{"formula": "AlNi", "sg": "R3̄m", "case": "biaxial ε∥ = -0.8%, (0001) plane", "experiment": "unstrained AlNi (CsCl structure, Pm-3m): band gap = 0 eV (metallic, no gap)", "xc": "DFT-LDA", "calculated Eg [eV]": 0.0}
{"formula": "cubic SnSrO₃", "sg": "Pm3̄m", "experiment": "SnSrO3 (Pnma): band gap = 3.9 eV (powder, 295 K, UV-Vis-NIR reflectance)", "xc": "DFT-LDA", "calculated Eg [eV]": 1.2}
{"formula": "Y₃GeN₃O₂", "sg": "Fmm2", "case": "using the La₃GeN₃O₂ cell parameters", "xc": "HSE06@PBE", "remark": "doubtful: a control may not isolate what it is meant to, or may not be quite as described", "calculated Eg [eV]": 3.7}
{"formula": "Al₂Ga₃P₅", "sg": "R3m", "xc": "GGA-PBE", "calculated Eg [eV]": 1.6}
{"formula": "TiPbO₃", "sg": "Pm3̄m", "case": "using the PbZrO₃ cell parameters", "xc": "LDA (VWN)", "calculated Eg [eV]": 1.6}
{"formula": "HfPbO₃", "sg": "P4mm", "experiment": "HfPbO3 (perovskite, Pbam): band gap = 3.4 eV (optical measurement)", "xc": "GGA-PBE", "calculated Eg [eV]": 2.2}
{"formula": "InLiSe₂", "sg": "R3̄m", "experiment": "InLiSe2 (Pna21): band gap = 2.86 eV", "xc": "GGA-PBEsol", "calculated Eg [eV]": 0.8}
{"formula": "ZnNiTe₂", "sg": "R3m", "xc": "HSE", "calculated Eg [eV]": 0.0}
{"formula": "PtK₂C₂", "sg": "P3̄m1", "xc": "PW91", "calculated Eg [eV]": 0.9}
{"formula": "ZnRu₂Sr₆O₁₂", "sg": "C2/m", "case": "biaxial ε∥ = -1.2%, (001) plane", "xc": "GGA-PBE", "calculated Eg [eV]": 0.0}
{"formula": "GaAl₅Ag₆O₁₂", "sg": "P3̄1m", "xc": "GGA-PBE", "calculated Eg [eV]": 1.5}
{"formula": "CrW₃NbN₅", "sg": "P3m1", "case": "biaxial ε∥ = -0.5%, (0001) plane", "xc": "GGA-PBE", "calculated Eg [eV]": 0.0}